Calculated properties

With r²SCAN, we obtain for a Hf₂N₂O(001) slab (C2/c, #15) (7.2 Å thin film) a computed Eg (direct) of 3.543 eV.
With GGA-PBEsol, we obtain for an orthorhombic perovskite SrHfO₃(001) slab (Pnma, #62) (8.6 Å thin film) a computed Eg (direct) of 3.610 eV. In the lab, SrHfO3 (Pnma) shows a band gap of 6.1 eV (film, spectroscopic ellipsometry).